Measurements on unstrained Al4C3 (D7_1, R-3m) find a = 3.329, c = 24.933 Å. Measurements on unstrained Al4C3 (hexagonal, R-3m) find a density of 2.95 g/cm³ (298 K). With PBEsol, we obtain for rhombohedral Al4C3 (R-3m) (-2.4% biaxial strain in the (0001) plane) a lattice constant a of 3.259 Å, a lattice constant c of 25.17 Å, a density of 3.099 g/cm³, a mean distance to the nearest neighbour of 1.946 Å, a shortest distance from Al to its first shell of neighbours of 1.913 Å and a longest distance from Al to its first shell of neighbours of 2.195 Å.

In the lab, BaO2 (I4/mmm) shows a = 5.384 Å (CaC2 type, larger face-centred tetragonal cell) and a density of 5.43 g/cm³ (tetragonal). Calculations on tetragonal barium peroxide (I4/mmm, no. 139) with PBEsol yield a lattice constant a of 3.773 Å, a density of 5.849 g/cm³, a mean distance to the nearest neighbour of 1.864 Å, a shortest distance from O to its first shell of neighbours of 1.478 Å and a longest distance from O to its first shell of neighbours of 1.478 Å.

With r2SCAN, we obtain for Ti2VCN2 (P3m1) a lattice constant a of 2.982 Å, a lattice constant c of 7.280 Å, a density of 5.530 g/cm³ and a mean distance to the nearest neighbour of 2.084 Å.

In the lab, LiZnPS4 (I-4) shows a = 5.738, c = 8.914 Å (diffraction). Calculations on lithium zinc thiophosphate (I-4, no. 82) with PBEsol yield a lattice constant a of 5.723 Å, a lattice constant c of 8.891 Å, a density of 2.640 g/cm³, a mean distance to the nearest neighbour of 2.143 Å, a shortest distance from S to its first shell of neighbours of 2.053 Å and a longest distance from S to its first shell of neighbours of 2.415 Å.

With PBEsol, we obtain for ordered W<sub>0.5</sub>Mo<sub>0.5</sub>Si<sub>2</sub> (P4/mmm, no. 123) a lattice constant a of 3.199 Å, a lattice constant c of 7.820 Å, a density of 8.139 g/cm³ and a mean distance to the nearest neighbour of 2.591 Å.

As measured, unstrained ZrO2 (tetragonal, P42/nmc) has a = 5.11 Å (face-centred fluorite-type cell) and a density of 6.1 g/cm³. With PBEsol, we obtain for tetragonal zirconia ([110] axis strained uniaxially by +1%) a lattice constant a of 3.600 Å, a lattice constant c of 5.169 Å, a density of 6.108 g/cm³, a mean distance to the nearest neighbour of 2.080 Å, a shortest distance from Zr to its first shell of neighbours of 2.080 Å and a longest distance from Zr to its first shell of neighbours of 2.080 Å.

In experiments on K2S (Fm-3m), a = 7.406 Å (anti-fluorite, 298 K) and the density is 1805 kg/m³ (287 K). With PBEsol, we obtain for potassium sulfide (Fm-3m, no. 225) a lattice constant a of 7.343 Å, a density of 1.849 g/cm³, a mean distance to the nearest neighbour of 3.180 Å and a mean distance from K to its 4 nearest neighbours of 3.180 Å.

Measurements on Li2S (Fm-3m) find a = 5.71 Å (fluorite, X-ray diffraction) and a density of 1.63 g/cm³ (fluorite, X-ray). Calculations on antifluorite lithium sulfide (Fm-3m, no. 225) with PBEsol yield a lattice constant a of 5.655 Å, a density of 1.687 g/cm³ and a mean distance to the nearest neighbour of 2.449 Å.

When MgAg2Zn (Fm-3m) is measured, a = 6.452 Å (diffraction). Calculations on MgAg2Zn (Fm-3m) with PBEsol yield a lattice constant a of 6.376 Å, a density of 7.828 g/cm³ and a mean distance to the nearest neighbour of 2.761 Å.

In the lab, BeTe (F-43m) shows a = 5.627 Å (B3) and a density of 5.09 g/cm³. With PBEsol, we obtain for BeTe (F-43m) a lattice constant a of 5.610 Å, a density of 5.140 g/cm³, a mean distance to the nearest neighbour of 2.429 Å, a shortest distance from Te to its first shell of neighbours of 2.429 Å and a longest distance from Te to its first shell of neighbours of 2.429 Å.

As measured, PtSn (P63/mmc) has a = 4.111, c = 5.439 Å (NiAs type (B8), X-ray diffraction) and a density of 13.18 g/cm³ (niggliite, nickeline group). Calculations on hexagonal PtSn with PBEsol yield a lattice constant a of 4.124 Å, a lattice constant c of 5.442 Å, a density of 13.00 g/cm³, a mean distance to the nearest neighbour of 2.732 Å, a shortest distance from Pt to its first shell of neighbours of 2.721 Å and a longest distance from Pt to its first shell of neighbours of 2.742 Å.

Measurements on LiF (Fm-3m) find a = 4.027 Å (single crystal, from 2d spacing of (200) planes) and a density of 2.64 g/cm³ (cubic, 298 K). Calculations on LiF (Fm-3m) with PBEsol yield a lattice constant a of 4.003 Å, a density of 2.686 g/cm³ and a mean distance to the nearest neighbour of 2.001 Å.